First-principles data

We ran DFT-PBEsol on Pt3 W2 (#139) and found that its cell volume per atom is 15.1 A^3/atom.
We ran DFT (r2SCAN) on Co4 Ga1 In1 Y4 (#5) (non-spin-polarized) and found that its cell volume per atom is 19.0 A^3/atom.
We ran DFT-PBEsol on Ge1 Mg2 O8 Si1 Zn2 (#8) and found that its cell volume per atom is 11.4 A^3/atom.
When Au5 F8 In1 (#166) is calculated with DFT-PBEsol, the cell volume per atom is 15.6 A^3/atom.
We ran MACE-MPA-0 (machine-learned potential) on Hg5 Se5 Sn1 Te1 (#10) (at a pressure of 3 GPa) and found that its cell volume per atom is 24.5 A^3/atom.
We ran DFT (LDA) on selenium (#152) and found that its cell volume per atom is 22.9 A^3/atom. In experiments on it, the volume is 27.26 Å³/atom (diffraction).
When CrWN2 (Cm) is calculated with MACE-MPA-0 (machine-learned potential), the cell volume per atom is 9.2 A^3/atom.
We ran optPBE-vdW on Hf3 N1 Si2 (#164) and found that its cell volume per atom is 16.6 A^3/atom.
We ran SevenNet-l3i5 (machine-learned potential) on Ag3SCl2 (Immm) (remark: doubtful: it relaxed to a cell whose proportions differ from the given one's by over 8%) and found that its cell volume per atom is 20.8 A^3/atom.
When S1 Se3 Sn5 Te1 (#107) (at a pressure of 1 GPa) is calculated with GAM, the cell volume per atom is 31.2 A^3/atom.
When hafnium dodecaboride (#225) is calculated with BEEF-vdW, the cell volume per atom is 7.7 A^3/atom.
When Al1 Ca1 In1 Se4 (#82) ((100) plane strained biaxially by +2%) is calculated with DFT (LDA), the cell volume per atom is 26.9 A^3/atom.